DFT results

r2SCAN meta-GGA gives TiMg6O8 (space group Fm-3m) (+2% axial strain along [001] at fixed cross-section) (remark: without LO-TO splitting) an ω_max(Γ) of 665 1/cm.

MACE-MPA-0 (machine-learned potential) predicts that Pt7Cr3 (space group C2/m) has an E_f of -0.23 eV per atom.

BEEF-vdW predicts that HfCu2Te3 (space group C2/m) (under uniaxial strain of -3.6% in the [100] direction) has a strain-induced change in total energy of 8.004 meV atom⁻¹ and an applied uniaxial stress (σ > 0 for tension) of -2.804 GPa.

r2SCAN meta-GGA gives Ba4As2O (space group I4mm) a Hill shear modulus of 19.82 GPa, a Young's modulus E in the Hill approximation of 51.10 GPa, an elastic tensor component C11 of 73.36 GPa, an elastic tensor component C12 of 23.84 GPa and an elastic tensor component C13 of 25.92 GPa.

DFT (PBEsol) gives AlCo6Mn5 (space group Cmmm) a mean atomic volume of 11.1 A^3/atom.

SevenNet-l3i5 (machine-learned potential) gives stannite Cu2ZnSiTe4 (space group I-42m) a mean atomic volume of 27.2 A^3/atom.

Measurements on N2 (Pa-3) find an optical gap of 8.5 eV (film, 6 K, VUV absorption). rev-vdW-DF2 predicts that α-N (space group Pa-3) (+1.5% shear, axes [001] and [110]) has a theoretical minimum direct band gap of 7.112 eV.

optB86b-vdW gives Ta3C (space group Cmcm) (remark: doubtful: it includes the strain energy of another functional's geometry) an E_f of -0.13 eV per atom.

PET-OMat-S (machine-learned potential) predicts that La2CoGa8 (space group P4/mmm) (+1% uniaxial strain along [100]) has a strain-induced change in total energy of 0.659 meV atom⁻¹ and an applied uniaxial stress (σ > 0 for tension) of 1.018 GPa.

r2SCAN meta-GGA gives VCs2Cl5Br (space group I4mm) a spin polarisation of the electronic states near the Fermi level of 100 % and a maximum site-projected spin moment of 1.106 Bohr magnetons.

HISS predicts that BaIrCu2 (space group R-3m) has a mean atomic volume of 21.6 A^3/atom.

WC predicts that Al7Ni2Nb2Ta (space group Cm) has a density of states N(E) averaged over approximately E_F ± 0.4 eV of 0.610 states/eV per atom.

r2SCANh gives YbI2 (space group Pnnm) (+3.6% shear, axes [001] and [100]) an onset energy of strong light absorption (abs. coeff. 10/μm) of 5.613 eV, an optical reflectance for 589 nm light of 10.61 %, an index of refraction at 589 nm of 1.966, an extinction coefficient k at 589 nm of 0.000, an index of refraction at 193 nm of 2.694 and an extinction coefficient k at 193 nm of 1.063.

Experimentally, unstrained TiSi (Pnma) has a band gap of 0 eV (metallic, no gap). HSE06 hybrid DFT predicts that B27 TiSi (+2.25% shear, axes [001] and [010]) has a theoretical band gap of 0.00 eV.

DFT-LDA predicts that Ga2SeSTe (space group Cc) (+3% shear strain between [010] and [001]) has a median energy of optical transitions of 4.607 eV.

RPA@r2SCAN gives AgNCO (space group Pm) (remark: doubtful: it includes the strain energy of another functional's geometry) an E_f of 0.54 eV per atom.